orthorhombic ScTc2As in Cmcm; r2SCAN meta-GGA; volume 15.9 Å³/atom
Ta3Ni4Be2Si2 in Immm; DFT (PBE); volume 12.5 Å³/atom
tetragonal La2O2(SO4) in I-42m; DFT (PBE); volume 15.1 Å³/atom
tetragonal Sc2BeSi2 in P4/mbm; r2SCAN meta-GGA; volume 16.2 Å³/atom
MgNiO(OH)F in P3m1; r2SCAN+U; volume 9.7 Å³/atom
tetragonal RbICl in P42/m; DFT (PBE); volume 75.7 Å³/atom
tetragonal TiCoAuIn in P4/nmm; r2SCAN meta-GGA; volume 16.1 Å³/atom
wurtzite-stannite Ag2HgSnSe4; DFT (PBE); volume 29.1 Å³/atom; vs expt.: volume 27.13 Å³/atom (diffraction)